CdMgSSe(0 1 0) surface (Pm), 18.7 Å thin film by DFT-r2SCAN -> computed band gap 2.39 eV
Mg4SiGeO8 (P3m1) by r2SCAN-L -> computed band gap 4.29 eV
GaInPAs (P222_1) by r2SCAN0 -> computed band gap 2.12 eV
Pd3Te2(0 1 0) surface (Ibam), 16.4 Å thin film by HSE12 -> computed band gap 0.00 eV
NaIBr3 (P-1) by GW (G₀W₀@r2SCAN) -> computed band gap 3.31 eV
Pd2Ge(1 0 1) surface (I4/mmm), 13.3 Å thin film by DFT-r2SCAN -> computed band gap 0.00 eV
ScTe2(1 0 0) surface (Immm), 11.7 Å thin film by DFT-HSE06 -> computed band gap 0.00 eV
RhIrGe4(1 1 0) surface (I4_1/amd), 6.2 Å thin film by DFT-HSE06 -> computed band gap 0.00 eV
Ca5Sr4Ba4(1 0 1) surface (I4/m), 11.0 Å thin film by SOGGA -> computed band gap 0.00 eV
theta-Al2O3(1 0 0) surface, 11.5 Å thin film by HSE06@PBE -> computed band gap 6.28 eV [experimental value: bulk Al2O3 (θ, C2/m): band gap 7.4 eV]
anti-CdCl2-type Cs2O(11-20) surface (R-3m), 10.3 Å thin film by PBE0@PBE -> computed band gap 2.75 eV [experimental value: bulk Cs2O (R-3m): band gap 2.0 eV]
MoFeO4Cl (P4/nmm) by HSE03 (remark: not the ground state; doubtful: the k-points may have missed a band edge, or a crossing of bands) -> computed band gap 2.71 eV
GaAuTe2 (Ibam), two-dimensional crystal, 1-layer-thick film by rev-vdW-DF2 -> computed band gap 1.08 eV
Cs2TaBr6 (Fm-3m) by DFT-HSE06 -> computed band gap 0.00 eV
L10 CuAu(1 0 1) surface, 19.9 Å thin film by DFT (LDA) -> computed band gap 0.00 eV
SnZrO4(1 1 0) surface (C2/c), 9.2 Å thin film by DFT-HSE06 -> computed band gap 4.40 eV
Ti4Ir3 (P63/m), (10-10) surface, 12.9 Å film by HSE12s -> computed band gap 0.00 eV
Hg4SSeTe2 (P-4m2) by DFT-HSE06 -> computed band gap 0.00 eV
Al4PtCa (Cmcm) by r2SCAN+SOC -> computed band gap 0.00 eV
Ir2Ti(0 1 0) surface (Cmmm), 11.8 Å thin film by PBEsol+DMFT -> computed band gap 0.00 eV
ordered Bi2Te1.5S1.5 (Pmn2_1) by HSE06+D3 -> computed band gap 1.19 eV [experimental value: Bi2Te1.5S1.5 (alloy, R-3m): band gap 0.2 eV (ARPES at 10-80 K)]
RbAgF2 (R-3m), (10-10) surface, 7.1 Å film by DFT (LDA) -> computed band gap 1.89 eV
CdGeO3 perovskite (Pnma) by DFT-PBEsol -> computed band gap 1.16 eV
AlCsH2(1 0 0) surface (Cmcm), 5.9 Å thin film by DFT-HSE06 -> computed band gap 0.88 eV
Rb3RhH6 (Fm-3m), (110) surface, 9.1 Å film by HISS -> computed band gap 3.62 eV
IrTi2Ge2 (P4/mnc) by DFT-r2SCAN -> computed band gap 0.00 eV
Ga3Cu3Rh(0001) surface (P6_3/m), 4.1 Å thin film by HISS -> computed band gap 0.00 eV
TcRb2Cl2I4(1 1 0) surface (C2/m), 6.1 Å thin film by DFT-HSE06 (remark: doubtful: the run may have ended in a false, metastable or unconverged electronic or spin state) -> computed band gap 0.00 eV
Nb3Se2 (Fmmm) by r2SCAN+D3(BJ) -> computed band gap 0.00 eV
ordered In0.5Ga0.5As(0 1 0) surface (Amm2), 8.2 Å thin film by DFT-HSE06 -> computed band gap 0.00 eV [experimental value: In0.5Ga0.5As (alloy): band gap 0.8 eV (polycrystal, 100 K, direct, n = 5e16 to 2.5e18 cm-3, photoconductivity)]
TaLaGe (P4/nmm) by BEEF-vdW -> computed band gap 0.00 eV
In4GeS3 (Pmmn) by vdW-DF3-opt2 -> computed band gap 0.00 eV